According to r²SCAN, Cr₂Fe₄Ge (space group R-3m) has a magnetic moment per atom of 0.0 μ_B/atom.
At the r²SCAN level, Ba2LuTaO6 (space group Fm-3m) shows a volumetric mass density of 8.15 g/cm3 and a decomposition energy (negative if stable) of -99 meV atom⁻¹.
According to r²SCAN, ZrMnRh2 (space group Fm-3m) has a maximum on-site magnetic moment of 4.12 μB, a magnetic polarization J of 0.90 T, an absolute DOS spin polarization at E_F of 10 % and a lowest energy among non-FM spin configurations, referenced to FM of 70 meV per magnetic atom.
According to r²SCAN, Pb₂Rb (space group Imma) has a magnetic moment per atom of 0.0 μ_B/atom.
According to r²SCAN, LuIrB4 (space group Cmmm) has a bulk modulus B_0 of 244 GPa.
According to r2SCAN+rVV10, CuEuFSe (space group P4/nmm) has an atomic volume of 17 Å³ per atom. Experimentally, CuEuFSe (P4/nmm) has a volume of 18.14 Å³/atom (diffraction).
At the r2SCAN+rVV10 level, BaNNa (space group P-1) shows a formation energy from the elements of -0.4 eV atom⁻¹.
According to r²SCAN, BLuO₃ (space group Pnma) has a magnetic moment per atom of 0.0 μ_B/atom.
At the r²SCAN level, Au₃Cd(1 1 4) (space group I4/mmm) shows a surface energy of 0.8 J/m².
According to r2SCAN+U, F₆Hg₂LiTi (space group P-1) has an atomic volume of 17 Å³ per atom.
At the HSE level, BeF₆Th (space group I-4) shows a calculated band-gap energy of 9.0 eV.
At the HSE06+D3 level, ClI₃O₃S (space group P2₁) shows a calculated band-gap energy of 2.5 eV.
According to PET-MAD, by classical dynamics at 300 K, InPt₂Sc₂ (space group P4/mbm) (temperature: 1200) has a linear CTE at 300 K (MD, universal potential) of 14.0 ×10⁻⁶ K⁻¹.
At the r2SCAN+U+rVV10 level, Cl₂I₂MnTi (space group P-3m1) (remark: the magnetic order is undecided) shows a magnetic moment per atom of 1.2 μ_B/atom.
According to r2SCAN+rVV10, NaO₆RuW (space group R3) has a maximum on-site magnetic moment of 1.24 μB, a magnetic polarization J of 0.00 T, an absolute DOS spin polarization at E_F of 0.0 % and a lowest energy among non-FM spin configurations, referenced to FM of -167 meV per magnetic atom.
According to r2SCAN+rVV10, Ag₂LiO₄ (space group P2/m) has an atomic volume of 12 Å³ per atom.
According to r²SCAN, CsSrCl3 (space group P213) has a magnetic moment per atom of 0.0 μ_B/atom.
At the GGA-PBE level, HfSb₂Ti₅ (space group P-4m2) shows a volumetric mass density of 7.43 g/cm3, a decomposition energy (negative if stable) of 41 meV atom⁻¹, an atomisation energy per atom of 5.11 eV atom⁻¹ and a N(E_F) of 1.76 per eV per atom.
According to r²SCAN, As₂NaO₈Pa (space group I-4m2) has a volumetric mass density of 5.65 g/cm3, a decomposition energy (negative if stable) of -10 meV atom⁻¹ and an atomisation energy per atom of 5.20 eV atom⁻¹.
At the rev-vdW-DF2 level, AcCl₂H (space group P6₃/mmc) shows a magnetic moment per atom of 0.0 μ_B/atom.
According to r2SCAN+rVV10, Bi₂Cs₄Hg (space group R-3m) has a magnetic moment per atom of 0.0 μ_B/atom.
At the GGA-PBE level, Cs4EuSi2Se6 (space group C2) shows a formation energy from the elements of -1.1 eV atom⁻¹.
At the r²SCAN level, Ir₅Y (space group P6/mmm) shows a formation energy from the elements of -0.3 eV atom⁻¹.
At the r²SCAN level, As₂Fe (space group Pnnm) shows a magnetic moment per atom of 0.0 μ_B/atom.